Simulation summary

alpha-lithium metaaluminate; DFT-HSE06; theoretical band gap: 8.42 eV
Al₅LiS₈ (space group P4̄2m); DFT-HSE06; theoretical band gap: 3.33 eV
AgMg2AlSe4 (space group I-42m); DFT-r2SCAN; theoretical band gap: 2.38 eV
TlTmTe2 (space group R-3m); HSEsol (remark: 4f levels left out); theoretical band gap: 0.82 eV
AgRhS₂ (space group R3m); DFT-HSE06; theoretical band gap: 1.60 eV
TlBiTe2 (space group R-3m); DFT-HSE06 (remark: without spin-orbit coupling); theoretical band gap: 0.67 eV
AsScTe (space group Pnma); DFT-HSE06; theoretical band gap: 0.50 eV
Ca₃P₄Si₂ (space group P2₁/c); DFT-HSE06; theoretical band gap: 1.53 eV
CuGaSe₄Sn (space group I4̄); DFT-HSE06; theoretical band gap: 1.41 eV [observed: CuGaSe4Sn (tetragonal): band gap = 1.42 eV]
2H-CuAlO2 (space group P63/mmc); DFT-r2SCAN; theoretical band gap: 2.26 eV
Cd₂Hg₂Se₅Zn (space group I4̄m2); GW (G0W0@r²SCAN); theoretical band gap: 0.72 eV
O₆Sc₂W (space group P4₂/mnm); G0W0 with spin-orbit coupling; theoretical band gap: 4.10 eV
Mn2Pd9Bi (space group P4/mmm); DFT-r2SCAN; theoretical band gap: 0.00 eV
BaPtO₃ (barium platinate) (space group P6₃mc); GW (G0W0@HSE06); theoretical band gap: 4.56 eV
Ga₂Mn₃O₈ (space group C2/m); DFT-HSE06; theoretical band gap: 2.99 eV
SiAs (silicon monoarsenide) (space group R3m); DFT-HSE06; theoretical band gap: 1.26 eV [observed: SiAs (C2/m): band gap = 1.45 eV (powder, diffuse reflectance)]